ZnGeN2 (space group I-42d) was studied in PET-OMat-S+D3(BJ) (machine-learned potential) (remark: without LO-TO splitting), where its highest phonon wavenumber at q = 0 (without LO–TO splitting) equals 735 cm⁻¹. When ZnGeN2 (Pna21) is measured, the highest zone-centre phonon is 785.9 cm⁻¹ (single crystal, polarized micro-Raman). orthorhombic Al2GaB2As5 (space group No. 44) was studied in DFT-LDA, where its theoretical band gap Eg equals 0.3 eV.